DFT (PBEsol) run on rhombohedral Mg1 O4 Zn3 (space group R3m), uniaxial [1-100] strain of -2% finished: mean atomic volume = 11.8 Å^3/atom
PET-MAD-S 1.6 (machine-learned potential) run on Ba2SnTiO6 (space group Fm-3m), -3% uniaxial strain along [110] finished: mean atomic volume = 13.2 Å^3/atom
DFT (PBEsol) run on orthorhombic Hf1 Nb1 O8 Ti2 (space group Cmm2), at a pressure of 10 GPa finished: mean atomic volume = 10.8 Å^3/atom
r2SCAN meta-GGA run on orthorhombic Nb1 O4 Ti1 (space group Pmma) finished: mean atomic volume = 18.2 Å^3/atom
DFT (PBEsol) run on hexagonal C2 Si1 Ti1 (space group P63mc) finished: mean atomic volume = 11.6 Å^3/atom
revPBE run on chalcopyrite MgSiN2 (space group I-42d) finished: mean atomic volume = 11.0 Å^3/atom
DFT (PBEsol) run on Cd2SSe (space group P-6m2) finished: mean atomic volume = 21.4 Å^3/atom
DFT (PBE) run on orthorhombic F10 Ge3 Hf1 (space group Pmmm) finished: mean atomic volume = 12.5 Å^3/atom
DFT (PBEsol) run on rhombohedral hafnium silicate (space group R-3m) finished: mean atomic volume = 9.2 Å^3/atom; vs expt.: HfSiO4 (I41/amd): volume 10.73 Å³/atom (diffraction)
PET-MAD-S 1.6 (machine-learned potential) run on orthorhombic O8 Si3 Sn1 (space group Pmm2), uniaxial [001] strain of -2% finished: mean atomic volume = 8.8 Å^3/atom
PBE+D3 run on cubic perovskite cesium lead fluoride, -1.5% (001) biaxial strain finished: mean atomic volume = 22.7 Å^3/atom; vs expt.: unstrained CsPbF3 (Pm-3m): volume 21.77 Å³/atom (diffraction)
rev-vdW-DF2 run on trigonal Ga4 Ge1 Te7 (space group P-3m1), uniaxial [1-100] strain of -3% finished: mean atomic volume = 26.9 Å^3/atom
DFT-LDA run on trigonal Ag1 W2 (space group P-3m1) finished: mean atomic volume = 15.5 Å^3/atom
DFT (PBE) run on triclinic As1 Ga4 P1 Sb2 (space group P1), uniaxial [100] strain of +2.25% finished: mean atomic volume = 26.3 Å^3/atom
DFT (PBE) run on trigonal Al1 Ga5 Sb6 (space group P3m1) finished: mean atomic volume = 30.1 Å^3/atom
SevenNet-l3i5 (machine-learned potential) run on rhombohedral Cl3 Cs2 I3 Tl2 (space group R3m) finished: mean atomic volume = 43.2 Å^3/atom